Computed values

compound  space group  system  method  remark  cell volume per atom [Å^3/atom]  observed
Ti5Si  R32  at 2.5 GPa  r²SCAN  -  16  -
BaAg2SiSe2Te2  Fmm2  uniaxially strained by +3% along [001]  r²SCAN  -  30  -
intermetallic WMoIr2Ru4  Amm2  -  GGA-PBEsol  -  14  -
N  P6_3/mmc  +2% equibiaxial strain in (0001)  rev-vdW-DF2  doubtful: two programs disagree under rev-vdW-DF2  23  -
Al6TeSe2S3  P3m1  -  MACE-MPA-0+D3(BJ) (machine-learned potential)  -  24  -
Ca6SnSiO2  P4/mmm  +1.2% biaxial strain in the (110) plane  r²SCAN  -  22  -
C12H10Cl2HgN2O4  P-1  -  rVV10  -  11  volume 11.63 Å³/atom (298 K, diffraction)
intermetallic Hf8TiFe11  I4/m  -  GGA-PBE  -  15  -
gadolinium hydride GdH3  P6_3/mmc  +1% equibiaxial strain in (0001)  mBEEF  -  10  unstrained GdH3 (P-3c1): volume 10.13 Å³/atom (diffraction)
CsCl-type LuZn  -  -2.4% equibiaxial strain in (001)  r²SCAN  -  20  unstrained LuZn (Pm-3m): volume 21.27 Å³/atom (diffraction)
Ga5NPAs3  Imm2  -  r²SCAN  -  20  -
rubidium silver fluoride Rb2AgF5  P4/mmm  uniaxially strained by -1.5% along [100]  r²SCAN  -  19  -
intermetallic Fe2PtAl3  P4/mmm  uniaxially strained by +1% along [100]  r²SCAN  -  12  -
MgZn3S2TeSe  Pm  -  r²SCAN  -  23  -
SiBr4  C2/c  at 8 GPa  rVV10  -  24  SiBr4 (P21/c) at ambient pressure: volume 33.91 Å³/atom (147 K, diffraction)
silver copper aluminum sulfide AgCuAl2S4  I-42m  -  PET-MAD-S 1.6 (machine-learned potential)  -  20  -
scheelite-type ScVO4  I41/a  -  PET-OMAD-S+D3(BJ) (machine-learned potential)  -  10  ScVO4 (I41/amd): volume 11.79 Å³/atom (296 K, diffraction)
Co4Ga3Al  R-3m  -  r²SCAN  -  11  -
intermetallic Sc4FePd2Zn  R-3m  -  GGA-PBEsol  -  17  -
scandium bismuth oxide ScBiO4  Cmmm  -  PET-MAD-S 1.6 (machine-learned potential)  -  13  -
intermetallic CoNi5  P2/m  +1.5% equibiaxial strain in (100)  GGA-PBEsol  -  11  -
intermetallic Cu5Ag5Sn2  Pmmm  -  r²SCAN  -  16  -
CaOF  C2/m  -  r2SCAN+rVV10  -  13  -
SnZn6S7  R3m  -  PET-OMat-S (machine-learned potential)  -  22  -
CrFePt6  P4/mmm  +1.6% biaxial strain in the (110) plane  GGA-PBEsol  -  15  -
RbKGeF6  P312  -  GGA-PBEsol  -  19  -
Sc2CoCrO6  R-3  -  SevenNet-l3i5 (machine-learned potential)  -  11  -
Pd2Zn3  P-3m1  +1% biaxial strain in the (0001) plane  GGA-PBEsol  -  16  -
In3SbAs2  Imm2  -  LDA  -  30  -
rubidium potassium zirconium chloride RbKZrCl6  I-4  -  GGA-PBEsol  -  29  -
potassium titanium nitride K2TiN2  P-3m1  -  r2SCAN+rVV10  -  18  -
FeNi2Te4  C2/m  -0.5% biaxial strain in the (100) plane  GGA-PBEsol  -  19  -